K2TaBiO6 in Fm-3m, no. 225 by LDA => isotropic shear modulus μ (Hill approximation) 106.4 GPa, E_Hill 261.4 GPa, Hill-averaged Poisson ratio 0.228, polycrystalline longitudinal elastic wave velocity v_l 6.564 km s⁻¹, aggregate shear-wave velocity V_S 3.894 km s⁻¹
Zr3O in R-3c, no. 167 by HISS => V/N 18 Å³/atom; vs expt.: volume 17.83 Å³/atom (diffraction)
In4NPAs2 in I-4, no. 82 by PBE0 => calculated smallest direct gap 0.743 eV
Be2ZnCdS4 in Pm, no. 6 by r²SCAN (remark: doubtful) => harmonic mean of the directional hole effective masses 0.860 m₀